The (001) surface plane of zirconium copper germanide ZrCuGe (Pnma, #62) (3.7 Å thick film) was studied in PBEsol, where its specific surface energy equals 2.03 J m⁻².
the Ni-Ag compound Ni3Ag5 (Cmmm, #65) was studied in SevenNet-l3i5 (machine-learned potential), where its atomic volume equals 15.4 Å3/atom.
the Co-Ag-Al compound Co2AgAl (P3m1, #156) was studied in EAM (force field) (remark: without LO-TO splitting), where its highest optical phonon frequency at Γ equals 294 cm^-1.
Within BEEF-vdW, Lu substituting for Sn in cubic BaSnO3 (Pm-3m) (1 in 8) (remark: doubtful) is found to have a cell spin magnetic moment of 0.002 μ_B and a highest spin moment of any atom of 0.000 μ_B.
Experiment gives bulk Ge2 S1 Se1 (alloy, Pnma) a smallest direct gap of 1.38 eV (polarised absorption and photoreflectance). An atomically thin sheet of Ge2 S1 Se1 (Pmc21, #26) (number of layers: 3) was studied in LDA, where its calculated lowest direct band-gap energy E_dir equals 0.709 eV.
Within TM, Na substituting for Sr in SrMg2InSn (I4mm) (1 in 9) (remark: doubtful: it includes the strain energy of another functional's geometry) is found to have an energy of substitution of 1.56 eV.
A neutral Ta-on-Cu antisite (Ta_{Cu}) in rubidium copper tantalum sulfide Rb2CuTaS4 (Fddd, #70) (32-atom supercell, elemental reference states) was studied in PBEsol, where its formation energy equals 1.01 eV.
the Zr-Ru-Rh compound Zr4Ru3Rh (Amm2, #38) was studied in HSE06 (remark: doubtful: the cell and its end members may not have kept one structure), where its mixing energy relative to ZrRh and ZrRu in the Cmcm structure equals 12.65 meV/atom.
Rh3Ag4 (I4/mmm) was studied in r2SCAN, where its calculated band-gap energy equals 0.00 eV.
Within vdW-DF3-opt2, the (11-20) Cd5 S2 Se3 surface (R3m, #160) (6.3 Å thick film) is found to have a conduction band minimum below the vacuum level of 4.47 eV.
A neutral Mg-on-Cd antisite (site 2 of 5) in Mg3Cd5S8 (R3m) (48-atom cell) was studied in HSE06, where its calculated largest spacing between adjacent energy levels near the Fermi level equals 2.718 eV and its calculated highest occupied to lowest unoccupied eigenvalue gap equals 2.718 eV.
Within BLYP, the Cr-Ir compound CrIr3 (Pm-3m, #221) is found to have a D(E) averaged from about 0.4 eV below to about 0.4 eV above EF of 0.800 states/eV per atom, an electron spin polarization in an energy window around EF of 35.66 % and a highest spin moment of any atom of 1.706 μ_B.